Simulation summary

TiTaRe2 intermetallic in P4mm
functional: GGA-PBEsol
direction-averaged ρλ: 9.925 10⁻¹⁶ Ω m²
(ρλ)_ab: 9.508 10⁻¹⁶ Ω m²
product of resistivity and electron mean free path along the c direction: 10.88 10⁻¹⁶ Ω m²
isotropic Poisson ratio (VRH): 0.311
isotropic aggregate VP: 5.033 km/s
isotropic aggregate VS: 2.635 km/s

α-molybdenum diboride in P6/mmm, lattice parameters set to NbB2 values
functional: r²SCAN
direction-averaged ρλ: 5.345 10⁻¹⁶ Ω m²
(ρλ)_ab: 5.865 10⁻¹⁶ Ω m²
product of resistivity and electron mean free path along the c direction: 4.540 10⁻¹⁶ Ω m²
isotropic Poisson ratio (VRH): 0.273
isotropic aggregate VP: 7.760 km/s
isotropic aggregate VS: 4.335 km/s

TiAg3 intermetallic in P4/mmm
functional: GGA-PBEsol
direction-averaged ρλ: 8.834 10⁻¹⁶ Ω m²
(ρλ)_ab: 7.763 10⁻¹⁶ Ω m²
product of resistivity and electron mean free path along the c direction: 12.20 10⁻¹⁶ Ω m²
isotropic Poisson ratio (VRH): 0.369
isotropic aggregate VP: 4.256 km/s
isotropic aggregate VS: 1.938 km/s

TiNbCN in P4/mmm
functional: r²SCAN
direction-averaged ρλ: 7.085 10⁻¹⁶ Ω m²
(ρλ)_ab: 7.258 10⁻¹⁶ Ω m²
product of resistivity and electron mean free path along the c direction: 6.762 10⁻¹⁶ Ω m²
isotropic Poisson ratio (VRH): 0.228
isotropic aggregate VP: 9.243 km/s
isotropic aggregate VS: 5.485 km/s
experiment: TiNbCN (alloy, Fm-3m): Poisson's ratio = 0.22 (sound velocity)

TiMo2 intermetallic in I4/mmm
functional: r²SCAN
direction-averaged ρλ: 7.767 10⁻¹⁶ Ω m²
(ρλ)_ab: 6.278 10⁻¹⁶ Ω m²
product of resistivity and electron mean free path along the c direction: 14.78 10⁻¹⁶ Ω m²
isotropic Poisson ratio (VRH): 0.305
isotropic aggregate VP: 6.195 km/s
isotropic aggregate VS: 3.284 km/s

Ta2WCu intermetallic in P4/mmm
functional: r²SCAN
direction-averaged ρλ: 9.486 10⁻¹⁶ Ω m²
(ρλ)_ab: 10.21 10⁻¹⁶ Ω m²
product of resistivity and electron mean free path along the c direction: 8.304 10⁻¹⁶ Ω m²
isotropic Poisson ratio (VRH): 0.367
isotropic aggregate VP: 4.382 km/s
isotropic aggregate VS: 2.008 km/s

zirconium vanadium carbide (ZrVC) in R3m
functional: GGA-PBEsol
direction-averaged ρλ: 9.101 10⁻¹⁶ Ω m²
(ρλ)_ab: 9.232 10⁻¹⁶ Ω m²
product of resistivity and electron mean free path along the c direction: 8.849 10⁻¹⁶ Ω m²
isotropic Poisson ratio (VRH): 0.339
isotropic aggregate VP: 6.259 km/s
isotropic aggregate VS: 3.092 km/s

NiAgRu2 intermetallic in I4/mmm
functional: GGA-PBEsol
direction-averaged ρλ: 5.791 10⁻¹⁶ Ω m²
(ρλ)_ab: 5.062 10⁻¹⁶ Ω m²
product of resistivity and electron mean free path along the c direction: 8.133 10⁻¹⁶ Ω m²
isotropic Poisson ratio (VRH): 0.349
isotropic aggregate VP: 5.548 km/s
isotropic aggregate VS: 2.671 km/s

D022 tantalum trialuminide
functional: GGA-PBEsol
direction-averaged ρλ: 50.06 10⁻¹⁶ Ω m²
(ρλ)_ab: 56.68 10⁻¹⁶ Ω m²
product of resistivity and electron mean free path along the c direction: 40.58 10⁻¹⁶ Ω m²
isotropic Poisson ratio (VRH): 0.188
isotropic aggregate VP: 6.393 km/s
isotropic aggregate VS: 3.964 km/s

NiAs-type nickel antimonide
functional: GGA-PBEsol
direction-averaged ρλ: 9.738 10⁻¹⁶ Ω m²
(ρλ)_ab: 9.501 10⁻¹⁶ Ω m²
product of resistivity and electron mean free path along the c direction: 10.25 10⁻¹⁶ Ω m²
isotropic Poisson ratio (VRH): 0.310
isotropic aggregate VP: 4.791 km/s
isotropic aggregate VS: 2.513 km/s

tantalum niobium carbide (TaNbC2) in P-4m2
functional: GGA-PBEsol
direction-averaged ρλ: 10.14 10⁻¹⁶ Ω m²
(ρλ)_ab: 9.926 10⁻¹⁶ Ω m²
product of resistivity and electron mean free path along the c direction: 10.61 10⁻¹⁶ Ω m²
isotropic Poisson ratio (VRH): 0.351
isotropic aggregate VP: 6.050 km/s
isotropic aggregate VS: 2.897 km/s

aluminum niobium carbide (AlNbC2) in P3m1
functional: GGA-PBEsol
direction-averaged ρλ: 31.69 10⁻¹⁶ Ω m²
(ρλ)_ab: 30.53 10⁻¹⁶ Ω m²
product of resistivity and electron mean free path along the c direction: 34.31 10⁻¹⁶ Ω m²
isotropic Poisson ratio (VRH): 0.335
isotropic aggregate VP: 7.642 km/s
isotropic aggregate VS: 3.806 km/s

Ru3Cu intermetallic in P-6m2
functional: GGA-PBEsol
direction-averaged ρλ: 6.369 10⁻¹⁶ Ω m²
(ρλ)_ab: 5.463 10⁻¹⁶ Ω m²
product of resistivity and electron mean free path along the c direction: 9.524 10⁻¹⁶ Ω m²
isotropic Poisson ratio (VRH): 0.291
isotropic aggregate VP: 6.260 km/s
isotropic aggregate VS: 3.397 km/s

AuAg2Sn in P-3m1
functional: GGA-PBEsol
direction-averaged ρλ: 8.754 10⁻¹⁶ Ω m²
(ρλ)_ab: 8.150 10⁻¹⁶ Ω m²
product of resistivity and electron mean free path along the c direction: 10.28 10⁻¹⁶ Ω m²
isotropic Poisson ratio (VRH): 0.395
isotropic aggregate VP: 3.326 km/s
isotropic aggregate VS: 1.384 km/s

TiTaRu2 intermetallic in P4/mmm
functional: GGA-PBEsol
direction-averaged ρλ: 9.406 10⁻¹⁶ Ω m²
(ρλ)_ab: 10.59 10⁻¹⁶ Ω m²
product of resistivity and electron mean free path along the c direction: 7.689 10⁻¹⁶ Ω m²
isotropic Poisson ratio (VRH): 0.347
isotropic aggregate VP: 5.499 km/s
isotropic aggregate VS: 2.665 km/s

alpha-NiS in P63/mmc
functional: GGA-PBEsol
direction-averaged ρλ: 10.56 10⁻¹⁶ Ω m²
(ρλ)_ab: 14.19 10⁻¹⁶ Ω m²
product of resistivity and electron mean free path along the c direction: 6.989 10⁻¹⁶ Ω m²
isotropic Poisson ratio (VRH): 0.433
isotropic aggregate VP: 5.670 km/s
isotropic aggregate VS: 1.946 km/s

hafnium zirconium nitride (HfZrN2) in P-6m2
functional: GGA-PBEsol
direction-averaged ρλ: 13.31 10⁻¹⁶ Ω m²
(ρλ)_ab: 27.78 10⁻¹⁶ Ω m²
product of resistivity and electron mean free path along the c direction: 6.519 10⁻¹⁶ Ω m²
isotropic Poisson ratio (VRH): 0.249
isotropic aggregate VP: 6.779 km/s
isotropic aggregate VS: 3.919 km/s

PtCuAl intermetallic in P3m1
functional: r²SCAN
direction-averaged ρλ: 8.145 10⁻¹⁶ Ω m²
(ρλ)_ab: 8.342 10⁻¹⁶ Ω m²
product of resistivity and electron mean free path along the c direction: 7.779 10⁻¹⁶ Ω m²
isotropic Poisson ratio (VRH): 0.346
isotropic aggregate VP: 4.620 km/s
isotropic aggregate VS: 2.242 km/s

BaAlGe in P-6m2
functional: GGA-PBEsol
direction-averaged ρλ: 20.45 10⁻¹⁶ Ω m²
(ρλ)_ab: 16.62 10⁻¹⁶ Ω m²
product of resistivity and electron mean free path along the c direction: 37.88 10⁻¹⁶ Ω m²
isotropic Poisson ratio (VRH): 0.196
isotropic aggregate VP: 4.487 km/s
isotropic aggregate VS: 2.758 km/s

TiTaRhAl intermetallic in P4mm
functional: GGA-PBEsol
direction-averaged ρλ: 14.74 10⁻¹⁶ Ω m²
(ρλ)_ab: 12.37 10⁻¹⁶ Ω m²
isotropic Poisson ratio (VRH): 0.281
isotropic aggregate VP: 5.441 km/s
isotropic aggregate VS: 3.002 km/s
Debye temperature derived from elastic moduli: 399.2 K

tungsten molybdenum germanide (WMoGe) in R3m
functional: r²SCAN
direction-averaged ρλ: 14.44 10⁻¹⁶ Ω m²
(ρλ)_ab: 13.60 10⁻¹⁶ Ω m²
product of resistivity and electron mean free path along the c direction: 16.46 10⁻¹⁶ Ω m²
isotropic Poisson ratio (VRH): 0.388
isotropic aggregate VP: 4.614 km/s
isotropic aggregate VS: 1.971 km/s

TaNbC in P3m1
functional: GGA-PBEsol
direction-averaged ρλ: 27.68 10⁻¹⁶ Ω m²
(ρλ)_ab: 28.95 10⁻¹⁶ Ω m²
product of resistivity and electron mean free path along the c direction: 25.46 10⁻¹⁶ Ω m²
isotropic Poisson ratio (VRH): 0.288
isotropic aggregate VP: 6.038 km/s
isotropic aggregate VS: 3.293 km/s

LiAuGe in P63/mmc
functional: r²SCAN
direction-averaged ρλ: 11.77 10⁻¹⁶ Ω m²
(ρλ)_ab: 13.32 10⁻¹⁶ Ω m²
product of resistivity and electron mean free path along the c direction: 9.543 10⁻¹⁶ Ω m²
isotropic Poisson ratio (VRH): 0.372
isotropic aggregate VP: 3.320 km/s
isotropic aggregate VS: 1.500 km/s

TiIr3 intermetallic in I4/mmm
functional: r²SCAN
direction-averaged ρλ: 9.225 10⁻¹⁶ Ω m²
(ρλ)_ab: 9.475 10⁻¹⁶ Ω m²
product of resistivity and electron mean free path along the c direction: 8.761 10⁻¹⁶ Ω m²
isotropic Poisson ratio (VRH): 0.253
isotropic aggregate VP: 5.577 km/s
isotropic aggregate VS: 3.207 km/s

PdCuSn2 intermetallic in P-3m1
functional: GGA-PBEsol
direction-averaged ρλ: 10.26 10⁻¹⁶ Ω m²
(ρλ)_ab: 9.372 10⁻¹⁶ Ω m²
product of resistivity and electron mean free path along the c direction: 12.64 10⁻¹⁶ Ω m²
isotropic Poisson ratio (VRH): 0.352
isotropic aggregate VP: 4.142 km/s
isotropic aggregate VS: 1.981 km/s

TiV2CN2 in P-6m2, lattice parameters set to TiW2CN2 values
functional: GGA-PBEsol
direction-averaged ρλ: 13.45 10⁻¹⁶ Ω m²
(ρλ)_ab: 10.84 10⁻¹⁶ Ω m²
product of resistivity and electron mean free path along the c direction: 25.92 10⁻¹⁶ Ω m²

Pt2CuAl intermetallic in P3m1
functional: GGA-PBEsol
direction-averaged ρλ: 11.87 10⁻¹⁶ Ω m²
(ρλ)_ab: 9.066 10⁻¹⁶ Ω m²
product of resistivity and electron mean free path along the c direction: 31.04 10⁻¹⁶ Ω m²
isotropic Poisson ratio (VRH): 0.333
isotropic aggregate VP: 4.649 km/s
isotropic aggregate VS: 2.328 km/s

zirconium molybdenum nitride (ZrMoN2) in P-6m2
functional: r²SCAN
direction-averaged ρλ: 19.61 10⁻¹⁶ Ω m²
(ρλ)_ab: 16.77 10⁻¹⁶ Ω m²
product of resistivity and electron mean free path along the c direction: 29.64 10⁻¹⁶ Ω m²
isotropic Poisson ratio (VRH): 0.290
isotropic aggregate VP: 7.711 km/s
isotropic aggregate VS: 4.197 km/s

hafnium molybdenum nitride (HfMoN) in P3m1
functional: r²SCAN
direction-averaged ρλ: 14.17 10⁻¹⁶ Ω m²
(ρλ)_ab: 14.12 10⁻¹⁶ Ω m²
product of resistivity and electron mean free path along the c direction: 14.26 10⁻¹⁶ Ω m²
isotropic Poisson ratio (VRH): 0.273
isotropic aggregate VP: 5.903 km/s
isotropic aggregate VS: 3.299 km/s

NbHfCN in P4/mmm
functional: GGA-PBEsol
direction-averaged ρλ: 7.455 10⁻¹⁶ Ω m²
(ρλ)_ab: 7.608 10⁻¹⁶ Ω m²
product of resistivity and electron mean free path along the c direction: 7.167 10⁻¹⁶ Ω m²
isotropic Poisson ratio (VRH): 0.236
isotropic aggregate VP: 7.095 km/s
isotropic aggregate VS: 4.173 km/s

tantalum niobium phosphide (TaNbP2) in P-6m2
functional: GGA-PBEsol
direction-averaged ρλ: 47.05 10⁻¹⁶ Ω m²
(ρλ)_ab: 56.12 10⁻¹⁶ Ω m²
product of resistivity and electron mean free path along the c direction: 35.56 10⁻¹⁶ Ω m²
isotropic Poisson ratio (VRH): 0.244
isotropic aggregate VP: 6.496 km/s
isotropic aggregate VS: 3.782 km/s

NbRuRhAl intermetallic in P4mm
functional: GGA-PBEsol
direction-averaged ρλ: 10.49 10⁻¹⁶ Ω m²
(ρλ)_ab: 10.03 10⁻¹⁶ Ω m²
product of resistivity and electron mean free path along the c direction: 11.56 10⁻¹⁶ Ω m²
isotropic Poisson ratio (VRH): 0.321
isotropic aggregate VP: 6.127 km/s
isotropic aggregate VS: 3.148 km/s